Computed values

Within r2SCAN+rVV10, CrAlZn₃N₄ in P2₁/c is found to have a volume per atom of 11 Å^3/atom.
Within DFT-r2SCAN, CuNi₄Co₃ in R3̄m is found to have a bulk modulus B0 of 210 GPa.
Within r2SCAN+rVV10, ZrCrSe₃F in C2/m (remark: the magnetic order is undecided) is found to have a maximum atomic magnetic moment μ_max of 2.95 μB, a spontaneous magnetization of 0.29 T and a ferromagnetic stabilization energy relative to the lowest competing magnetic order of 1 meV per magnetic atom.
Within r2SCAN+rVV10, PbRuTeO6 in P-31c is found to have an elastic shear modulus of 46 GPa and a tensile modulus of 121 GPa.
Within r2SCAN+rVV10, TaSc₂MgS₆ in P1̄ is found to have a maximum atomic magnetic moment μ_max of 0.18 μB, a spontaneous magnetization of 0.00 T, a magnitude of the spin polarisation of the Fermi-level density of states of 0.00 % and a ferromagnetic stabilization energy relative to the lowest competing magnetic order of -15 meV per magnetic atom.
Within r2SCAN+U+rVV10, VCrF₈ in P2₁ is found to have a ΔHf of -2.9 eV atom⁻¹.
Within the RPA on formation and cohesion (on r2SCAN's orbitals), KCuTe in P63/mmc is found to have a formation energy E_f at the RPA level of -0.75 eV atom⁻¹.
Cr₄SeS₅ in P1 was studied in DFT-HSE06, where its theoretical bandgap energy equals 1.3 eV.
Within r2SCAN+rVV10, Th₂PTe in R3̄m is found to have a ΔHf of -1.5 eV atom⁻¹.
Within r2SCAN+U, FeSiP3O11 in R-3c is found to have an elastic shear modulus of 40 GPa and a tensile modulus of 95 GPa.
Within DFT-PBEsol, Fe₆TaZr₂ in P3̄m1 is found to have an elastic shear modulus of 79 GPa and a tensile modulus of 209 GPa.
antimony sesquioxide (Sb₂O₃) in Fd3̄m was studied in DFT-r2SCAN, where its volume per atom equals 18 Å^3/atom. Measurements on it find a volume of 17.17 Å³/atom (diffraction).
Within DFT-HSE06, Co2O(PO4) in C2/c is found to have a volume per atom of 11 Å^3/atom.
Within DFT-r2SCAN, Lu2ZrO5 in P-1 is found to have a ρ of 8.34 g/cm^3, a formation energy with respect to competing phases of 17 meV/atom and a cohesive energy Ec of 7.38 eV atom⁻¹.
B6P in Pmna was studied in DFT-r2SCAN, where its ΔHf equals -0.1 eV atom⁻¹. Measurements on B6P (R-3m) find a formation enthalpy of -0.19204 eV/atom (298 K, from white phosphorus; uncertainty up to 25 kcal/mol; assumed Debye temperature used, vapour equilibrium).
Within r2SCAN+U, CoSbO₄ in P2/c is found to have a maximum atomic magnetic moment μ_max of 3.00 μB, a spontaneous magnetization of 0.00 T and a ferromagnetic stabilization energy relative to the lowest competing magnetic order of -24 meV per magnetic atom.
Within r2SCAN+U, Cu2Th2O7 in Fd-3m is found to have a theoretical bandgap energy of 0.0 eV.
Within DFT-r2SCAN, Sc₃S₄ in Fd3̄m is found to have a volume per atom of 22 Å^3/atom.
TiPbO₄ in Pc was studied in r2SCAN+rVV10, where its ΔHf equals -2.2 eV atom⁻¹.
CaAlSn5 in P3 was studied in DFT-r2SCAN, where its magnetic moment per atom equals 0.0 μB/atom.
Within DFT-r2SCAN, Ca₃TeSe₂ in C2/m is found to have a magnetic moment per atom of 0.0 μB/atom.
Within DFT-r2SCAN, crednerite MnCuO₂ is found to have a ΔHf of -1.5 eV atom⁻¹.
CuNiO2 in C2/m was studied in DFT-HSE06, where its theoretical lowest direct bandgap equals 3.65 eV, its ρ equals 6.66 g/cm^3 and its formation energy with respect to competing phases equals 18 meV/atom.
Within DFT-r2SCAN, WTiN₃ in C2/m is found to have a magnetic moment per atom of 0.0 μB/atom.